the Ti-Co-Al compound Ti₄Co₉Al₃ (I4/mmm) was studied in DFT (r2SCAN), where its bulk modulus B0 equals 173 GPa.
Within DFT (r2SCAN), the (001) facet of Mn-Al compound MnAl (Pmma) is found to have a workfunction of 4.72 eV.
Bi₂O(SeO₃)(SeO₄) (C2/c) was studied in HSE06+D3, where its calculated Eg^dir equals 4.22 eV, its calculated energy gap including spin-orbit interaction equals 3.52 eV, its density equals 6.77 g/cm³ and its E_compound − E_competing phases equals 36 meV/atom.
PbO (Pbcm) was studied in hybrid DFT (HSE06), where its calculated Eg^dir equals 3.62 eV, its calculated energy gap including spin-orbit interaction equals 3.08 eV, its density equals 8.51 g/cm³ and its E_compound − E_competing phases equals 19 meV/atom. As measured, it has a band gap of 2.7 eV (at an unstated temperature) and a density of 9.642 g/cm³ (orthorhombic). As measured, PbO (P4/nmm) has a smallest direct gap of 2.84 eV (300 K, optical absorption).
Li2BaGeS4 (I-42m) was studied in the study of doping limits (r²SCAN, against HSE06's band edges), where its EF − EV at the p-type doping limit equals 0.17 eV, its upper limit of the Fermi level under n-type doping, measured down from the CBM equals 0.64 eV and its larger of the doping-limit offsets EC − E_lim(n) and E_lim(p) − EV equals 0.64 eV.
the tungsten rhenium silicide W₄ReSi₁₀ (I4/m) was studied in DFT (r2SCAN), where its formation energy from the elements equals -0.30 eV atom⁻¹.
Within DFT (r2SCAN), the strontium aluminum chromium oxide Sr₂AlCrO₅ (Ima2) is found to have a bulk modulus B0 of 137 GPa.
Within r²SCAN+rVV10, ZrSeS (P3m1) is found to have a density of 4.61 g/cm³, an E_compound − E_competing phases of 0 meV/atom and a cohesive energy of 5.58 eV atom⁻¹.
Within derived from the study of a defect (r²SCAN, against HSE06's band edges), and from the study of self-trapping (r²SCAN, with the carrier's self-interaction removed), KErSi2O6 (C2/c) is found to have an energy cost of replacing a hole with a proton of -1.22 eV.
Within DD-r²SCANH, (CO₂)₂(SO₃) (P2₁) is found to have a calculated E_gap of 9.67 eV.
Ag5Nb8O24 (P2/m) was studied in DFT (r2SCAN), where its density equals 4.88 g/cm³, its E_compound − E_competing phases equals 96 meV/atom, its cohesive energy equals 5.76 eV atom⁻¹ and its density of states at the Fermi level equals 0.14 per eV per atom.
Within r²SCAN+rVV10, calibrated, MgCuGaSn₃As₆ (P2₁) (element: Sn) is found to have a δIS(¹¹⁹Sn) of 1.99 mm/s.